First-principles data

With PET-OMat-S (machine-learned potential), we obtain for zinc-blende ZnS (space group F-43m) a mean lattice thermal conductivity at 300 K of 34.23 W/(m K) and a mean lattice thermal conductivity at 300 K with a single isotope of each element of 37.79 W/(m K). Experimentally, it has a thermal conductivity of 26.6 W/(m K) (cubic, single crystal, 298 K). With PET-OMAD-S (machine-learned potential), we obtain for cubic CdS (space group F-43m) ((001) in-plane biaxial strain of +4.5%) (remark: doubtful) a mean lattice thermal conductivity at 300 K of 16.12 W/(m K), a lattice thermal conductivity across the c axis at 300 K of 17.17 W/(m K), a lattice thermal conductivity along the c axis at 300 K of 14.02 W/(m K) and a mean lattice thermal conductivity at 300 K with a single isotope of each element of 16.91 W/(m K). Experimentally, unstrained CdS (P63mc) has a thermal conductivity of 15.91 W/(m K) (298 K). Experimentally, unstrained CdS (greenockite, P63mc) has a thermal conductivity of 14 W/(m K) (in the basal plane) and a thermal conductivity of 16 W/(m K) (along c). Calculations on half-Heusler LiZnP (under 4 GPa) with PET-OMat-S (machine-learned potential) yield a mean lattice thermal conductivity at 300 K of 12.75 W/(m K) and a mean lattice thermal conductivity at 300 K with a single isotope of each element of 13.20 W/(m K). Calculations on hexagonal La2O3 with PET-MAD-S 1.6 (machine-learned potential) yield a mean lattice thermal conductivity at 300 K of 3.240 W/(m K), a lattice thermal conductivity across the c axis at 300 K of 3.526 W/(m K), a lattice thermal conductivity along the c axis at 300 K of 2.669 W/(m K) and a mean lattice thermal conductivity at 300 K with a single isotope of each element of 3.242 W/(m K). With PET-MAD-S 1.6 (machine-learned potential), we obtain for trigonal Al2PSb (space group P3m1) a mean lattice thermal conductivity at 300 K of 31.28 W/(m K), a lattice thermal conductivity across the c axis at 300 K of 34.68 W/(m K), a lattice thermal conductivity along the c axis at 300 K of 24.47 W/(m K) and a mean lattice thermal conductivity at 300 K with a single isotope of each element of 31.85 W/(m K). Calculations on trigonal In2AlN3 (space group P-3m1) with PET-OMAD-S+D3(BJ) (machine-learned potential) yield a mean lattice thermal conductivity at 300 K of 9.613 W/(m K), a lattice thermal conductivity across the c axis at 300 K of 9.526 W/(m K), a lattice thermal conductivity along the c axis at 300 K of 9.787 W/(m K) and a mean lattice thermal conductivity at 300 K with a single isotope of each element of 9.621 W/(m K). With PET-MAD-S 1.6+D3(BJ) (machine-learned potential), we obtain for zinc-blende AlP (space group F-43m) (+2.25% shear deformation between [001] and [110]) a mean lattice thermal conductivity at 300 K of 122.2 W/(m K) and a mean lattice thermal conductivity at 300 K with a single isotope of each element of 122.2 W/(m K). Measurements on unstrained AlP (zincblende, F-43m) find a thermal conductivity of 0.9 W/(cm K). With PET-OMat-S (machine-learned potential), we obtain for CaGeO3 (space group R-3c) a mean lattice thermal conductivity at 300 K of 4.661 W/(m K), a lattice thermal conductivity across the c axis at 300 K of 4.936 W/(m K), a lattice thermal conductivity along the c axis at 300 K of 4.112 W/(m K) and a mean lattice thermal conductivity at 300 K with a single isotope of each element of 4.714 W/(m K). Calculations on 6H-SiC (initially P63mc, polymorph 1) with PBEsol (remark: doubtful: the k-mesh, or the interpolation on it, may be too coarse) yield a mean lattice thermal conductivity at 300 K of 362.9 W/(m K), a lattice thermal conductivity along the c axis at 300 K of 265.4 W/(m K) and a mean lattice thermal conductivity at 300 K with a single isotope of each element of 408.7 W/(m K). In experiments on it, the thermal conductivity is 5 W/(cm K) (6H) and the thermal conductivity is 273 W/(m K) (6H, single crystal, along c, 300 K, semi-insulating). With PBEsol, we obtain for rhombohedral BaTiO3 (under 2.5 GPa) (remark: doubtful) a mean lattice thermal conductivity at 300 K of 5.749 W/(m K), a lattice thermal conductivity across the c axis at 300 K of 5.713 W/(m K), a lattice thermal conductivity along the c axis at 300 K of 5.819 W/(m K) and a mean lattice thermal conductivity at 300 K with a single isotope of each element of 5.772 W/(m K). When BaTiO3 (P4mm) at ambient pressure is measured, the thermal conductivity is 6.2 W/(m K) (300 K), the thermal conductivity is 4.2 W/(m K) (single crystal, in the basal plane, 295 K, scanning thermal microscopy) and the thermal conductivity is 4 W/(m K) (along c, 300 K, steady state). Calculations on sphalerite-type CdTe with PET-OMat-S (machine-learned potential) yield a mean lattice thermal conductivity at 300 K of 5.824 W/(m K) and a mean lattice thermal conductivity at 300 K with a single isotope of each element of 5.929 W/(m K). When CdTe (F-43m) is measured, the thermal conductivity is 0.06 W/(cm K) (300 K). With PET-MAD-S 1.6 (machine-learned potential), we obtain for zinc-blende InP (space group F-43m) ([111] axis strained uniaxially by -0.5%) a mean lattice thermal conductivity at 300 K of 70.20 W/(m K), a lattice thermal conductivity across the c axis at 300 K of 70.41 W/(m K), a lattice thermal conductivity along the c axis at 300 K of 69.78 W/(m K) and a mean lattice thermal conductivity at 300 K with a single isotope of each element of 70.88 W/(m K). In the lab, unstrained InP (F-43m) shows a thermal conductivity of 66.9 W/(m K) (298 K). In the lab, unstrained InP (cubic, F-43m) shows a thermal conductivity of 70 W/(m K). In the lab, unstrained InP (zincblende, F-43m) shows a thermal conductivity of 0.7 W/(cm K) (300 K). With PET-OMat-S+D3(BJ) (machine-learned potential), we obtain for rock-salt BaS (space group Fm-3m) a mean lattice thermal conductivity at 300 K of 7.287 W/(m K) and a mean lattice thermal conductivity at 300 K with a single isotope of each element of 7.333 W/(m K). With PET-MAD-S 1.6 (machine-learned potential), we obtain for cubic GaAs (+1.5% shear deformation between [110] and [001]) a mean lattice thermal conductivity at 300 K of 37.54 W/(m K) and a mean lattice thermal conductivity at 300 K with a single isotope of each element of 38.41 W/(m K). When unstrained GaAs (F-43m) is measured, the thermal conductivity is 0.46 W/(cm K) (high resistivity). Calculations on trigonal CaMg2Sb2 (space group P-3m1) with PET-MAD-S 1.6 (machine-learned potential) yield a mean lattice thermal conductivity at 300 K of 4.769 W/(m K), a lattice thermal conductivity across the c axis at 300 K of 4.800 W/(m K), a lattice thermal conductivity along the c axis at 300 K of 4.707 W/(m K) and a mean lattice thermal conductivity at 300 K with a single isotope of each element of 4.827 W/(m K). In experiments on CaMg2Sb2 (P-3m1), the thermal conductivity is 4.55 W/(m K) (polycrystal, 295 K, laser flash). With PET-OMAD-S (machine-learned potential), we obtain for zinc-blende ZnO a mean lattice thermal conductivity at 300 K of 50.82 W/(m K) and a mean lattice thermal conductivity at 300 K with a single isotope of each element of 56.34 W/(m K). When ZnO (P63mc) is measured, the thermal conductivity is 60 W/(m K) (300 K). With PET-OMat-S (machine-learned potential), we obtain for MgMoN2 (space group P63/mmc) a mean lattice thermal conductivity at 300 K of 50.30 W/(m K), a lattice thermal conductivity across the c axis at 300 K of 62.88 W/(m K), a lattice thermal conductivity along the c axis at 300 K of 25.13 W/(m K) and a mean lattice thermal conductivity at 300 K with a single isotope of each element of 60.87 W/(m K). With PET-MAD-S 1.6+D3(BJ) (machine-learned potential), we obtain for trigonal MgCdS2 (space group P3m1) a mean lattice thermal conductivity at 300 K of 13.13 W/(m K), a lattice thermal conductivity across the c axis at 300 K of 14.48 W/(m K), a lattice thermal conductivity along the c axis at 300 K of 10.41 W/(m K) and a mean lattice thermal conductivity at 300 K with a single isotope of each element of 13.65 W/(m K). Calculations on cubic Mg3CdSe4 (space group P-43m) with PET-OMat-S+D3(BJ) (machine-learned potential) yield a mean lattice thermal conductivity at 300 K of 6.417 W/(m K) and a mean lattice thermal conductivity at 300 K with a single isotope of each element of 6.644 W/(m K). With PET-OMat-S+D3(BJ) (machine-learned potential), we obtain for hexagonal NaNbS2 (space group P6_3/mmc) ([0001] axis strained uniaxially by -0.5%) a mean lattice thermal conductivity at 300 K of 14.13 W/(m K), a lattice thermal conductivity across the c axis at 300 K of 17.82 W/(m K), a lattice thermal conductivity along the c axis at 300 K of 6.747 W/(m K) and a mean lattice thermal conductivity at 300 K with a single isotope of each element of 14.20 W/(m K). With PET-MAD-S 1.6 (machine-learned potential), we obtain for rhombohedral BeZnS2 (space group R3m) a mean lattice thermal conductivity at 300 K of 28.80 W/(m K), a lattice thermal conductivity across the c axis at 300 K of 30.70 W/(m K), a lattice thermal conductivity along the c axis at 300 K of 24.98 W/(m K) and a mean lattice thermal conductivity at 300 K with a single isotope of each element of 31.09 W/(m K). Calculations on tetragonal GeS2 (space group I-42d) with PET-MAD-S 1.6 (machine-learned potential) yield a mean lattice thermal conductivity at 300 K of 8.113 W/(m K), a lattice thermal conductivity across the c axis at 300 K of 7.305 W/(m K), a lattice thermal conductivity along the c axis at 300 K of 9.729 W/(m K) and a mean lattice thermal conductivity at 300 K with a single isotope of each element of 8.375 W/(m K). Calculations on zinc-blende GaN (space group F-43m) with PET-MAD-S 1.6 (machine-learned potential) yield a mean lattice thermal conductivity at 300 K of 222.0 W/(m K) and a mean lattice thermal conductivity at 300 K with a single isotope of each element of 318.0 W/(m K). Experimentally, GaN (hexagonal, P63mc) has a thermal conductivity of 210 W/(m K). Calculations on zinc-blende BeSe with PET-OMAD-S (machine-learned potential) yield a mean lattice thermal conductivity at 300 K of 111.8 W/(m K) and a mean lattice thermal conductivity at 300 K with a single isotope of each element of 250.8 W/(m K). Calculations on cubic K2SiF6 (under 6 GPa) with PET-OMAD-S (machine-learned potential) yield a mean lattice thermal conductivity at 300 K of 2.760 W/(m K) and a mean lattice thermal conductivity at 300 K with a single isotope of each element of 2.771 W/(m K). Calculations on rutile SnO2 (space group P42/mnm) (-4.5% biaxial strain in the (001) plane) with PET-OMAD-S (machine-learned potential) yield a mean lattice thermal conductivity at 300 K of 21.31 W/(m K), a lattice thermal conductivity across the c axis at 300 K of 20.17 W/(m K), a lattice thermal conductivity along the c axis at 300 K of 23.57 W/(m K) and a mean lattice thermal conductivity at 300 K with a single isotope of each element of 21.87 W/(m K). Experiment gives unstrained SnO2 (P42/mnm) a thermal conductivity of 30.3 W/(m K) (ceramic, 311 K, 98% SnO2, bulk density 6.62 g/cm3) and a thermal conductivity of 98 W/(m K) (along c, 300 K). Experiment gives unstrained SnO2 (rutile, P42/mnm) a thermal conductivity of 55 W/(m K) (in the basal plane). Calculations on ScGaN2 (space group R-3m) (at 8 GPa) with PET-OMat-S (machine-learned potential) yield a mean lattice thermal conductivity at 300 K of 13.20 W/(m K), a lattice thermal conductivity across the c axis at 300 K of 13.85 W/(m K), a lattice thermal conductivity along the c axis at 300 K of 11.90 W/(m K) and a mean lattice thermal conductivity at 300 K with a single isotope of each element of 13.29 W/(m K). Calculations on cubic SrCl2 ([111] axis strained uniaxially by -1.5%) with PET-OMat-S (machine-learned potential) yield a mean lattice thermal conductivity at 300 K of 1.954 W/(m K), a lattice thermal conductivity across the c axis at 300 K of 1.893 W/(m K), a lattice thermal conductivity along the c axis at 300 K of 2.077 W/(m K) and a mean lattice thermal conductivity at 300 K with a single isotope of each element of 1.963 W/(m K). Experimentally, unstrained SrCl2 (Fm-3m) has a thermal conductivity of 2.2074 W/(m K) (ceramic, 299.01 K, 99% dense, hot pressed with 3 vol% TiO2, corrected for radiation and TiO2, radial heat flow) and a thermal conductivity of 2.11 W/(m K) (ceramic, 300 K, hot-pressed, impure, corrected for 3 vol% TiO2 opacifier). With PBEsol, we obtain for sphalerite ZnSe a mean lattice thermal conductivity at 300 K of 19.39 W/(m K) and a mean lattice thermal conductivity at 300 K with a single isotope of each element of 20.41 W/(m K). In experiments on it, the thermal conductivity is 18 W/(m K) (polycrystal, CVD). With PET-OMAD-S (machine-learned potential), we obtain for antiperovskite Ca3NSb ((111) in-plane biaxial strain of -3%) a mean lattice thermal conductivity at 300 K of 6.626 W/(m K), a lattice thermal conductivity across the c axis at 300 K of 6.904 W/(m K), a lattice thermal conductivity along the c axis at 300 K of 6.069 W/(m K) and a mean lattice thermal conductivity at 300 K with a single isotope of each element of 6.740 W/(m K). Calculations on cubic Be4Te3S (space group P-43m) with PBEsol yield a mean lattice thermal conductivity at 300 K of 36.17 W/(m K) and a mean lattice thermal conductivity at 300 K with a single isotope of each element of 43.41 W/(m K). With PET-MAD-S 1.6 (machine-learned potential), we obtain for half-Heusler YNiSb (under 2 GPa) a mean lattice thermal conductivity at 300 K of 8.074 W/(m K) and a mean lattice thermal conductivity at 300 K with a single isotope of each element of 8.275 W/(m K). When YNiSb (F-43m) at ambient pressure is measured, the thermal conductivity is 2.3 W/(m K) (300 K, lattice part).